{"compound": "Si3Ge2Sn", "space_group": "I-4m2", "method": "DFT-r2SCAN", "cell parameter a [Å]": 4.019, "c [Å]": 17.14, "calculated density [g/cm^3]": 4.176, "mean nearest-neighbour distance [Å]": 2.437, "minimum first-shell coordination distance d_min of Sn [Å]": 2.588, "longest Sn bond length in the first coordination shell [Å]": 2.588}
{"compound": "ordered GaSe0.75S0.25", "space_group": "P63mc", "system": "-1.2% isotropic strain within the (0001) plane", "method": "SevenNet-0+D3(BJ) (machine-learned potential)", "cell volume per atom [Å³ per atom]": 24}
{"compound": "Zr3CoAu5Al3", "space_group": "Imm2", "method": "DFT-HSE06", "calculated bandgap [eV]": 0.0}
{"compound": "ordered MgBr0.5I1.5", "space_group": "Pm", "system": "-1.5% uniaxial strain parallel to [010]", "method": "HSE06+D3", "calculated bandgap [eV]": 4.5}
{"compound": "NbTaRuC", "space_group": "P-6m2", "method": "DFT-r2SCAN", "calculated density [g/cm^3]": 11.66, "mean nearest-neighbour distance [Å]": 2.322, "cell parameter a [Å]": 3.064, "c [Å]": 13.56, "average distance from the Ta site to its 3 nearest neighbors [Å]": 2.172}
{"compound": "TiTaAl2", "space_group": "P2/m", "method": "DFT-PBEsol", "ΔE_f [eV atom⁻¹]": -0.1}
{"compound": "NiAs-type PtSn", "system": "-0.8% isotropic strain within the (11-20) plane", "method": "revTPSS", "DOS within ~0.2 eV of E_F [states/eV per atom]": 0.355, "Fermi velocity averaged over the Fermi surface [10⁵ m/s]": 10.11, "E_strain [meV per atom]": 1.788, "mean in-plane normal stress in the tension-positive convention [GPa]": -1.586}
{"compound": "MnP-type ZrTe", "method": "optB88-vdW", "cell volume per atom [Å³ per atom]": 25, "measured": "volume = 24.20 Å³/atom (293 K, diffraction)"}
{"compound": "Ga4AlAs5", "space_group": "I-4", "method": "GFN1-xTB (tight binding)", "Debye temperature Θ_D from the average sound velocity [K]": 273.2}
{"compound": "Zn7Al", "space_group": "P-6m2", "method": "DFT-r2SCAN", "cell volume per atom [Å³ per atom]": 15}
{"compound": "Y3Ru2In", "space_group": "P4/mmm", "system": "-1% isotropic strain within the (110) plane", "method": "BEEF-vdW", "calculated bandgap [eV]": 0.0}
{"compound": "ZnIn2GeN4", "space_group": "I-42m", "method": "TASK", "calculated bandgap [eV]": 1.3}